Simulation summary

In experiments on ZrO2 (P21/c), the highest zone-centre phonon is 753 cm⁻¹ (monoclinic, powder, Raman spectroscopy). At the PET-OMAD-S (machine-learned potential) level, monoclinic zirconium dioxide (space group P21/c) (remark: without LO-TO splitting) shows a highest-frequency Γ mode without LO–TO splitting of 725 1/cm.

According to MACE-MPA-0 (machine-learned potential), Nb2TiN3 (space group P-6m2) (remark: without LO-TO splitting) has a highest-frequency Γ mode without LO–TO splitting of 564 1/cm.

According to r2SCAN, Cu3Pt (space group Pm-3m) (under biaxial strain of +1.5% in the (111) plane) (remark: without LO-TO splitting) has a highest-frequency Γ mode without LO–TO splitting of 230 1/cm.

At the PBEsol level, AlB2-type titanium diboride (remark: without LO-TO splitting) shows a highest-frequency Γ mode without LO–TO splitting of 900 1/cm.

According to PBEsol, Ni2CaSi2 (space group I4/mmm) (remark: without LO-TO splitting) has a highest-frequency Γ mode without LO–TO splitting of 361 1/cm.

At the PBEsol level, γ-titanium aluminide (space group P4/mmm) (under an applied pressure of 20 GPa) (remark: without LO-TO splitting) shows a highest-frequency Γ mode without LO–TO splitting of 390 1/cm.

According to PET-MAD-S 1.6 (machine-learned potential), CsCl-type RuSc (under biaxial strain of +0.5% in the (001) plane) (remark: without LO-TO splitting) has a highest-frequency Γ mode without LO–TO splitting of 204 1/cm.

According to r2SCAN, Mo2WTa (space group Fm-3m) (remark: without LO-TO splitting) has a highest-frequency Γ mode without LO–TO splitting of 237 1/cm.

According to PET-OMAD-S (machine-learned potential), CsCl-type SiRu (space group Pm-3m) (remark: without LO-TO splitting) has a highest-frequency Γ mode without LO–TO splitting of 241 1/cm.

At the PBEsol level, AlB2-type MgB2 (space group P6/mmm) (-1.6% biaxial strain in the (11-20) plane) (remark: without LO-TO splitting) shows a highest-frequency Γ mode without LO–TO splitting of 707 1/cm.

At the r2SCAN level, WGeSi (space group P4/nmm) (remark: without LO-TO splitting) shows a highest-frequency Γ mode without LO–TO splitting of 413 1/cm.

According to PBEsol, Ni2LaSi2 (space group I4/mmm) (remark: without LO-TO splitting) has a highest-frequency Γ mode without LO–TO splitting of 342 1/cm.

At the PBEsol level, In2AlN3 (space group P-3m1) (remark: without LO-TO splitting) shows a highest-frequency Γ mode without LO–TO splitting of 604 1/cm.

According to SevenNet-0 (machine-learned potential), InAuSb (space group P4/nmm) (remark: without LO-TO splitting) has a highest-frequency Γ mode without LO–TO splitting of 109 1/cm.

According to PBEsol, K3OI (space group Pm-3m) (under an applied pressure of 6 GPa) (remark: without LO-TO splitting) has a highest-frequency Γ mode without LO–TO splitting of 322 1/cm.

According to EAM (force field), fluorite-type purple gold (remark: without LO-TO splitting) has a highest-frequency Γ mode without LO–TO splitting of 191 1/cm.

At the r2SCAN level, Al2AuCo (space group Fm-3m) (remark: without LO-TO splitting) shows a highest-frequency Γ mode without LO–TO splitting of 299 1/cm.

At the r2SCAN level, ZrHfBSi (space group P4/mmm) (remark: without LO-TO splitting) shows a highest-frequency Γ mode without LO–TO splitting of 442 1/cm.

At the PET-OMAD-S (machine-learned potential) level, Al5Mo (space group P6322) (remark: without LO-TO splitting) shows a highest-frequency Γ mode without LO–TO splitting of 392 1/cm.

At the PBEsol level, RbO3Cl (space group R3m) (remark: without LO-TO splitting) shows a highest-frequency Γ mode without LO–TO splitting of 899 1/cm.

Experiment gives PbTiO3 (tetragonal perovskite, P4mm) at ambient pressure a highest zone-centre phonon of 626.8 cm⁻¹ (ceramic, 300 K, unpolarised Raman). At the PBEsol level, macedonite (PTO) (under an applied pressure of 8 GPa) (remark: without LO-TO splitting) shows a highest-frequency Γ mode without LO–TO splitting of 593 1/cm.

At the PBEsol level, Sn2NiPd (space group P-3m1) (remark: without LO-TO splitting) shows a highest-frequency Γ mode without LO–TO splitting of 245 1/cm.

According to PBEsol, ordered Mg0.5Zn0.5Te (space group P-4m2) (remark: without LO-TO splitting) has a highest-frequency Γ mode without LO–TO splitting of 274 1/cm.

At the PET-MAD-S 1.6 (machine-learned potential) level, ordered Mg0.5Zn0.5Se (space group P3m1) (remark: without LO-TO splitting) shows a highest-frequency Γ mode without LO–TO splitting of 294 1/cm.

At the PBEsol level, ordered CdS0.5Se0.5 (space group P-4m2) (uniaxial strain ∥ [001]: +1%) (remark: without LO-TO splitting) shows a highest-frequency Γ mode without LO–TO splitting of 251 1/cm.

At the r2SCAN level, A15 V3Ir (space group Pm-3n) (remark: without LO-TO splitting) shows a highest-frequency Γ mode without LO–TO splitting of 344 1/cm.

According to PBEsol, MgB2SnO6 (space group R-3) (remark: without LO-TO splitting) has a highest-frequency Γ mode without LO–TO splitting of 1229 1/cm.

At the PET-MAD-S 1.6 (machine-learned potential) level, NbSiC (space group P4/nmm) (remark: without LO-TO splitting) shows a highest-frequency Γ mode without LO–TO splitting of 813 1/cm.

According to MACE-MPA-0 (machine-learned potential), GaYN2 (space group P3m1) (remark: without LO-TO splitting) has a highest-frequency Γ mode without LO–TO splitting of 520 1/cm.

At the LDA level, B2 rhodium aluminide (under an applied pressure of 1.5 GPa) (remark: without LO-TO splitting) shows a highest-frequency Γ mode without LO–TO splitting of 300 1/cm.

At the PBEsol level, AuRu (space group P-6m2) (remark: without LO-TO splitting) shows a highest-frequency Γ mode without LO–TO splitting of 210 1/cm.

At the GFN1-xTB (tight binding) level, nickel disilicide (space group Fm-3m) ([001]–[110] shear strain: +1.5%) (remark: without LO-TO splitting) shows a highest-frequency Γ mode without LO–TO splitting of 193 1/cm.